How well do first-principles methods describe Nd2Zn3Ge6 (Cmcm)?

Volume: calculated: DFT (r2SCAN) 19.68 Å³/atom | lab: 19.53 Å³/atom (293 K, diffraction)